| compound | space group | experimental value | method | remark | calculated E$_{g}$ [eV] |
|---|---|---|---|---|---|
| BaCuIn3 | Pm-3m | - | HSE | - | 0.00 |
| Ti2Nb2Ru | R-3m | - | HSE | - | 0.00 |
| triclinic GePb$_{2}$Si$_{2}$C$_{4}$Sn | P1, no. 1 | - | DD-PBE0 | - | 0.97 |
| SrCaTe2 | R-3m | - | HSE | - | 2.39 |
| Pb3SSe2 | C2/c | - | CAM-B3LYP | - | 3.28 |
| tetragonal GaAl$_{2}$N$_{3}$ | I-4m2, no. 119 | GaAl2N3 (alloy, P63mc): band gap = 4.87 eV (film, optical transmittance and reflectance) | LDA | - | 3.19 |
| trigonal PdAuSb$_{2}$ | P-3m1, no. 164 | - | HISS | - | 0.00 |
| tetragonal Ni$_{3}$Zn | P4/mmm, no. 123 | - | HSE | - | 0.00 |
| cubic Mg$_{3}$NiO$_{4}$ | Pm-3m, no. 221 | - | DD-RSH-CAM | - | 6.36 |
| theta-Al$_{2}$Cu | - | band gap = 0 eV (Al2Cu type, a metal, no gap) | HISS | - | 0.00 |
| tetragonal K$_{2}$AlF$_{5}$ | P4/mmm, no. 123 | - | HSE | - | 8.50 |
| orthorhombic BaSrPb$_{2}$Sb$_{2}$O | Imm2, no. 44 | - | LDA | doubtful: the gap is so narrow that the bands may be crossed or inverted | 0.14 |